When Ba2GeTe5 (Cm) is calculated with PET-OMat-S (machine-learned potential), the cell volume per atom is 39.1 Å^3/atom. When Al₂GaN₂P (#8) (+1.2% biaxial strain in the (100) plane) is calculated with r²SCAN, the cell volume per atom is 13.6 Å^3/atom. When In2ScTi5Ag4 (I4/mmm) is calculated with PBEsol, the cell volume per atom is 17.6 Å^3/atom. When InGa₄PBi₄ (#160) is calculated with optPBE-vdW, the cell volume per atom is 32.5 Å^3/atom. We ran HSE06 on Cr₃N (#182) (-1.5% biaxial strain in the (0001) plane) and found that its cell volume per atom is 9.5 Å^3/atom. We ran r2SCAN+D4 on tetragonal magnesium difluoride and found that its cell volume per atom is 10.8 Å^3/atom. Experimentally, MgF2 (P42/mnm) has a volume of 10.73 Å³/atom (diffraction). When Ni₈MoCr (#83) is calculated with MS-B86bl, the cell volume per atom is 10.9 Å^3/atom. When V₃S₂ (#139) (at 6 GPa) is calculated with vdW-DF-cx, the cell volume per atom is 13.2 Å^3/atom. When Pd₂Ta (#63) (-0.8% biaxial strain in the (001) plane) is calculated with r²SCAN, the cell volume per atom is 15.6 Å^3/atom. Measurements on unstrained Pd2Ta (Immm) find a volume of 15.36 Å³/atom (diffraction). When AgKRb₄Te₂H₂ (#139) is calculated with LDA, the cell volume per atom is 28.5 Å^3/atom. When Zn₅MgTe₆ (#162) is calculated with OFR2, the cell volume per atom is 23.5 Å^3/atom. When In₃BaSb (#107) is calculated with r²SCAN, the cell volume per atom is 32.1 Å^3/atom.